{"compound": "Cd7ZnSeTe7", "space_group": "R3m", "method": "HSE", "theoretical minimum direct band gap [eV]": 1.244}
{"compound": "Li2Ba7Pb2P12O40", "space_group": "P-1", "method": "GW (G0W0 from r2SCAN)", "theoretical minimum direct band gap [eV]": 6.953}
{"compound": "Rb2CdGeTe4", "space_group": "I-42m", "system": "on the lattice of Cs2CdGeTe4", "method": "GW (G0W0 from PBEsol)", "theoretical minimum direct band gap [eV]": 2.122}
{"compound": "InBAl2N4", "space_group": "P3m1", "method": "evGW0@r2SCAN", "theoretical minimum direct band gap [eV]": 2.422}
{"compound": "H3PO4", "space_group": "Cm", "system": "at 2 GPa", "method": "DD-RSH-CAM", "theoretical minimum direct band gap [eV]": 11.41}
{"compound": "face-centered cubic Ar", "system": "at a pressure of 1.5 GPa", "method": "HSE06+D3", "theoretical minimum direct band gap [eV]": 10.52, "measured": "Ar (solid, Fm-3m) at ambient pressure: band gap = 14.16 eV (4.2 K, exciton absorption series limit)"}
{"compound": "ilmenite-type MgGeO₃", "space_group": "No. 148", "method": "r2SCAN+rVV10", "theoretical minimum direct band gap [eV]": 4.999, "measured": "MgGeO3 (Pbca): optical gap = 5.68 eV (polycrystal, 295 K, diffuse reflectance)"}
{"compound": "Zr₄N₂O₅", "space_group": "No. 108", "system": "+1% biaxial strain parallel to (110)", "method": "DD-r2SCANH", "theoretical minimum direct band gap [eV]": 4.142}
{"compound": "magnesium gallium sulfide (Mg₂Ga₂S₅)", "space_group": "No. 164", "method": "BEEF-vdW", "theoretical minimum direct band gap [eV]": 1.275}
{"compound": "Pb₃CdS₂Se₂", "space_group": "No. 160", "system": "-1.5% biaxial strain parallel to (112̄0)", "method": "GW (G0W0 from r2SCAN)", "theoretical minimum direct band gap [eV]": 0.982}
{"compound": "ordered Ba₀.₅Sr₀.₅CuO₄", "space_group": "No. 1", "method": "MN15", "theoretical minimum direct band gap [eV]": 4.225}
{"compound": "C₁₈H₁₂As₄", "space_group": "No. 2", "method": "rVV10", "remark": "doubtful: the cells may differ in a second way, such as a distortion that only some of them made, so their differences needn't come from the stated change", "theoretical minimum direct band gap [eV]": 1.125}
{"compound": "C12H6Se6", "space_group": "C2/c", "method": "DFT-LDA", "theoretical minimum direct band gap [eV]": 0.731}
{"compound": "ordered MgZr₀.₅Ti₀.₅Ni₂Bi₂", "space_group": "No. 82", "method": "GGA-PBEsol", "theoretical minimum direct band gap [eV]": 0.300}
{"compound": "strontium zirconium tin oxide (Sr₂ZrSnO₆)", "space_group": "No. 12", "method": "HSE", "theoretical minimum direct band gap [eV]": 5.829}
{"compound": "KLiPb2S3", "space_group": "Cm", "method": "HSE12s+SOC", "theoretical minimum direct band gap [eV]": 2.051, "directionally averaged hole effective mass (harmonic mean) [m_e]": 1.773}